DFT results

TPSS run on ordered Sn0.25Ge0.75 (P-4m2, #115) finished: cell volume per atom = 26.7 A^3/atom
PET-OMAD-S (machine-learned potential) run on In2Te5 (I4/m, #87) finished: lowest zone-center optical phonon frequency (negative if imaginary) = 39.30 cm-1
SevenNet-l3i5+D3(BJ) (machine-learned potential) run on MgSeO4 (I-4, #82), (001) biaxial strain, ε = -1.5% finished: strain energy per atom = 0.231 meV/atom, half-trace of the in-plane stress tensor (compression negative) = -0.131 GPa
PBEsol run on CdHgZn2Se4 (Amm2) (remark: doubtful: the gap is so narrow that the bands may be inverted) finished: average electron effective mass = 0.03 mₑ
PBEsol run on Ti2NiB2 (P4/mbm, #127) finished: E_f = -0.79 eV atom⁻¹
LDA run on Pt6CdAg3 (Pm, #6), (010) biaxial strain, ε = +1.5% finished: density of states within about 0.2 eV of the Fermi energy = 0.657 states/eV per atom
r²SCAN run on InBNP (R3m), at 15 GPa finished: ΔV/V = -8.681 %
optB88-vdW run on AgTaPt2 (Pmm2, #25) finished: density of states within about 0.2 eV of the Fermi energy = 0.575 states/eV per atom, mean Fermi velocity ⟨vF⟩ = 5.256 10⁵ m/s
LDA run on Ag2GaBO4 (I-4) finished: cell volume per atom = 10.8 A^3/atom
HSE06 run on zircon-type HfSiO4, (110) biaxial strain, ε = +2% finished: cell volume per atom = 11.0 A^3/atom [experiment: unstrained HfSiO4 (I41/amd): volume = 10.73 Å³/atom (diffraction)]
HSE06 run on SnSb3 (Pmm2, #25) finished: density of states within about 0.4 eV of the Fermi energy = 0.372 states/eV per atom
r²SCAN run on MoRu2Ni (P4/mmm, #123) finished: cell volume per atom = 13.2 A^3/atom
HSE06 run on alpha-GeTe (R3m, #160) finished: computed band gap = 0.77 eV [experiment: optical gap = 0.8 eV (crystalline, approximate absorption edge, probably Burstein-shifted above the true gap)]
r²SCAN run on Cs2LiInCl6 (P-3m1, #164), uniaxial [1-100] strain of -0.75% finished: cell volume per atom = 28.9 A^3/atom [experiment: unstrained Cs2LiInCl6 (R-3m): volume = 28.02 Å³/atom (diffraction)]
r2SCAN+D3(BJ) run on delta-GaSe (P63mc, #186), uniaxial [1-100] strain of -1% finished: mean transverse strain ε_trans = 0.230 %
r2SCAN+D3(BJ) run on WTaS2Se2 (P-6m2, #187) finished: E_f = -0.90 eV atom⁻¹
PBEsol run on CuCrSe2 (R3m, #160), P = 10 GPa finished: density of states within about 0.2 eV of the Fermi energy = 0.281 states/eV per atom, mean Fermi velocity ⟨vF⟩ = 2.294 10⁵ m/s, spin polarization P close to the Fermi level = 27.02 %, largest on-site spin moment = 2.694 μ_B
HISS run on Mn2N (P63/mmc) finished: cell volume per atom = 8.6 A^3/atom
HSE06 run on Ca2NiPtIn4 (Amm2, #38) finished: density of states within about 0.2 eV of the Fermi energy = 0.354 states/eV per atom, G_Hill = 34.70 GPa, VRH-averaged elastic modulus E = 88.85 GPa, isotropic Poisson ratio (VRH) = 0.280, polycrystalline longitudinal elastic wave velocity vl = 3.909 km/s, vt (polycrystal) = 2.161 km/s
EAM (force field) run on Ta3ZrW2 (P4/mmm, #123), uniaxial [001] strain of +3% finished: lowest zone-center optical phonon frequency (negative if imaginary) = 77.32 cm-1
PBEsol run on NiPtAl2 (P4/mmm, #123), +1.6% strain along [001], no Poisson relaxation (remark: without LO-TO splitting) finished: top zone-centre optical mode = 334 cm-1
SevenNet-0 (machine-learned potential) run on Li3AgBr4 (I-42m, #121) finished: G_Hill = 6.04 GPa, VRH-averaged elastic modulus E = 16.58 GPa, elastic tensor component C11 = 28.00 GPa, elastic tensor component C12 = 19.41 GPa, elastic tensor component C13 = 19.25 GPa, elastic tensor component C33 = 23.41 GPa
LDA run on SbTe5 (P2/m, #10) finished: density of states within about 0.4 eV of the Fermi energy = 0.459 states/eV per atom
PBEsol run on Bi2PS (R-3m, #166) finished: density of states within about 0.2 eV of the Fermi energy = 0.423 states/eV per atom, mean Fermi velocity ⟨vF⟩ = 9.040 10⁵ m/s
AFQMC run on B2 RbH finished: cell volume per atom = 22.1 A^3/atom [experiment: RbH (Fm-3m): volume = 27.50 Å³/atom (diffraction)]
rMS-RPBEl run on Ga2BP3 (Imm2) finished: E_f = -0.29 eV atom⁻¹
r²SCAN run on LuIn2AuO6 (P-1, #2) (remark: doubtful) finished: directionally averaged hole effective mass (harmonic mean) = 1.318 mₑ
evGW@r2SCAN run on Cs2SnBrI3 (Immm, #71) finished: computed Eg^dir = 2.217 eV
HSE06 run on Heusler MnFe2Si, (110) biaxial strain, ε = +1.6% finished: net spin moment = 2.24 μ_B/atom [experiment: unstrained MnFe2Si (Fm-3m): saturation moment per atom = 0.65 μB (magnetization)]
DD-r2SCANH run on V2W2O11 (R-3m, #166), constrained to the Ta2W2O11 lattice finished: computed band gap = 1.92 eV
SevenNet-l3i5 (machine-learned potential) run on Li5HBr3F (Cm, #8) finished: cell volume per atom = 19.7 A^3/atom
PBEsol+DMFT run on CaMg2VO4 (Cmmm, #65) (remark: not the ground state) finished: max. long-lived d moment (PM state) = 2.912 μ_B, maximum equal-time d-shell moment = 2.989 μ_B